Calculated properties

compound; space group; case; functional; calculated band gap [eV]; experiment
tetragonal NbNi intermetallic; No. 123; -; SCAN; 0.0; -
rhombohedral CaTiSb2 (calcium titanium antimonide); No. 166; -; HSE06; 0.0; -
InSb2Se; -; nanosheet, bilayer, parallel stacking, Sb over Se; mBEEF; 0.0; -
tetragonal ordered Sc0.5In0.5N; No. 113; superlattice with 2/2 periodicity; HSE06; 2.6; -
CrFePt6; P4/mmm; 1 + 1 superlattice; rSCAN; 0.0; -
tetragonal Y3PSbAs; No. 123; superlattice with 1/1 periodicity; HSE06; 0.0; -
tetragonal GeSe2 (germanium(IV) selenide); No. 122; -; GW (G0W0@r2SCAN); 2.9; GeSe2 (amorphous): optical gap = 2.24 eV (298 K, approximate)
rhombohedral WC2 (tungsten carbide); No. 166; -; HISS; 0.0; -
CuNiO2; Pmmm; 1 + 1 superlattice; MN15-L; 0.0; CuNiO2 (phase not stated): band gap = 2.4 eV (sol-gel film, grain size 115 nm)
tetragonal Ba2ZrTiO6 (barium zirconium titanium oxide); No. 123; superlattice with 1/1 periodicity; PBEsol0; 4.0; Ba2ZrTiO6 (alloy, Pm-3m): band gap = 3.3 eV (diffuse reflectance)
davemaoite (monocalcium silicate); No. 221; -; SOGGA11-X; 8.1; -
orthorhombic ZrTa3AlSn intermetallic; No. 38; superlattice with 2/2 periodicity; MGGAC; 0.0; -